Hf4AgZnN2 in P-6m2 | MS-PBEl | formation energy per atom -0.89 eV per atom
rhombohedral CsBiS$_{2}$ in R-3m, rhombohedral | TASK | hole effective mass (harmonic mean over directions) 1.018 mₑ
tetragonal Sr$_{2}$TeH$_{2}$ in I4/mmm, tetragonal | DFT (PBEsol) (remark: without LO-TO splitting) | highest-frequency Γ mode without LO–TO splitting 892 cm-1
rhombohedral NaLi$_{2}$P in R3m, rhombohedral | DFT-LDA (remark: doubtful) | hole effective mass (harmonic mean over directions) 0.382 mₑ
tetragonal Ti$_{3}$Cu$_{2}$ in I4/mmm, tetragonal, at 2 GPa | r2SCAN meta-GGA | relative change in volume ΔV/V$_{0}$ -1.444 %
RbSrH2F in P4/mmm | r2SCAN meta-GGA | electron band mass 0.50 mₑ
tetragonal YCu$_{2}$Ga$_{2}$ in I4/mmm, tetragonal, on the lattice of YZn2Ga2 | HSE06 hybrid DFT | N(E) within ~0.2 eV of E$_{F}$ 0.385 states/eV per atom
tetragonal TaGeAs in I4mm, tetragonal | TM | N(E) within ~0.2 eV of E$_{F}$ 0.412 states/eV per atom | average electron speed at the Fermi level 7.140 10⁵ m/s
tetragonal Cd$_{4}$SeTe$_{3}$ in P4/mmm, tetragonal | SevenNet-0 (machine-learned potential) | lowest q = 0 optical phonon frequency ν$_{opt}$ (minus sign if imaginary) -40.01 cm-1
rhombohedral Na$_{2}$BrI in R-3m, rhombohedral | HSE06 hybrid DFT (remark: without LO-TO splitting) | highest-frequency Γ mode without LO–TO splitting 178 cm-1
RaS2 in C2/c, -1.6% biaxial strain in the (001) plane | r2SCAN meta-GGA | atomic volume 31.6 A^3/atom
wurtzite InAs, +2% uniaxial strain along [11-20], other dimensions held | HISS | computed smallest valence-to-conduction band gap at the same k-point 0.713 eV | energy relative to the unstrained structure 3.805 meV/atom | stress along the uniaxial loading direction (positive for tension) 2.148 GPa [experimental value: InAs (wurtzite, P63mc): band gap 0.48 eV (nanostructure, 10 K, polarized photocurrent spectroscopy)]
Fr2KBiH2F4 in I4/mmm | r2SCAN+D3(BJ) | hole effective mass (harmonic mean over directions) 0.956 mₑ
NaSc2BiO6 in R3, rhombohedral, under an applied pressure of 16 GPa | optPBE-vdW | atomic volume 11.8 A^3/atom
hexagonal MnCoGe in P63/mmc | DFT (PBEsol) (remark: without LO-TO splitting) | highest-frequency Γ mode without LO–TO splitting 301 cm-1
tetragonal Hf$_{4}$CN in I-4m2, tetragonal | DFT (PBEsol) | N(E) within ~0.2 eV of E$_{F}$ 0.397 states/eV per atom | shear modulus (VRH average) 108.3 GPa | Hill-averaged Young's modulus 270.5 GPa | C$_{11}$ 376.5 GPa | C$_{12}$ 107.9 GPa | C$_{13}$ 94.70 GPa
β-ZrSi in Cmcm, orthorhombic, +2% biaxial strain in the (010) plane | DFT (PBEsol) | atomic volume 17.8 A^3/atom [experimental value: unstrained ZrSi (Cmcm): volume 17.49 Å³/atom (diffraction)]
trigonal NaGeSb in P3m1, trigonal | r2SCAN meta-GGA | formation energy per atom -0.24 eV per atom
monoclinic SrCa$_{3}$Sb$_{8}$ in Cm, monoclinic | r2SCAN meta-GGA | B$_{0}$ 35 GPa
trigonal TaW$_{2}$Mo$_{2}$C$_{5}$ in P3m1, trigonal | PBEsol+DMFT | maximum long-time d-shell magnetic moment in the paramagnetic phase 0.058 μB | largest equal-time local magnetic moment of any d shell 1.705 μB | m*/m$_{band}$ 1.018
tetragonal FrK$_{2}$TaO$_{4}$ in I-42m, tetragonal | r2SCAN meta-GGA (remark: without LO-TO splitting) | highest-frequency Γ mode without LO–TO splitting 832 cm-1
monoclinic Li$_{4}$Ba$_{2}$Ca$_{2}$Sb$_{3}$As in Cm, monoclinic | HSE06 hybrid DFT | formation energy per atom -1.10 eV per atom
rhombohedral Mg$_{2}$Cd$_{3}$Se$_{3}$Te$_{2}$ in R3m, rhombohedral, -2.4% uniaxial strain along [0001] | HSE06 hybrid DFT | mean strain normal to the load axis 0.707 %
orthorhombic LaInSe$_{2}$ in Pmn2$_{1}$, orthorhombic | DFT (PBEsol) (remark: without LO-TO splitting) | highest-frequency Γ mode without LO–TO splitting 197 cm-1